GdPtSn [P-62m, no. 189] was studied in GGA-PBE, where its maximum atomic magnetic moment μ_max equals 6.96 Bohr magnetons, its magnetic polarization J equals 0.00 T, its magnitude of the spin polarisation P at the Fermi energy equals 0.0 % and its FM stabilisation energy against the most favourable competing order equals -4 meV per magnetic atom.

Tl2Te [P-3m1, no. 164] was studied in r2SCAN+rVV10, where its cell volume per atom equals 34.5 A^3/atom. Measurements on Tl2Te (C2/c) find a volume of 32.68 Å³/atom (293 K, diffraction).

Mn2F5 [C2, no. 5] was studied in r2SCAN+U fit to orders, Monte Carlo, where its T_N from exchange constants fitted to spin-configuration energies equals 174 K. When Mn2F5 (phase not stated) is measured, the Néel temperature is 54 K (magnetic measurements).

Within r²SCAN, LiCaRhCl6 [P-31c, no. 163] (element: Li) is found to have an energy above hull (E_hull) of the Li-free host framework of 111 meV/atom.

Within HSE, SrLaAlO4 [I4mm, no. 107] is found to have a theoretical band-gap energy of 4.56 eV.

Rh2Pt7B [P-6m2] was studied in r²SCAN, where its theoretical band-gap energy equals 0.00 eV.

Within r2SCAN+U, orthorhombic FeAlO3 is found to have an enthalpy of formation of -2.53 eV/atom.

K2PdBr2Cl2 [C2] was studied in r²SCAN, where its cell volume per atom equals 31.1 A^3/atom.

SnP2S6 [R3, no. 146] was studied in optB86b-vdW, where its enthalpy of formation equals -0.30 eV/atom.

BaCuSF [P4/nmm, no. 129] was studied in DD-RSH-CAM with spin-orbit coupling, where its theoretical lowest direct band-to-band transition energy minus band gap in DD-RSH-CAM equals 0.00 eV.

Within HSE, In3GaP4 [Pm, no. 6] is found to have a theoretical band-gap energy of 1.45 eV. Experimentally, In0.75Ga0.25P (P63mc) has a band gap of 1.6 eV (nanostructure, 10 K, photoluminescence assigned to band-to-band emission).

LiLaSnP2 [R3m] was studied in r²SCAN, where its enthalpy of formation equals -0.88 eV/atom.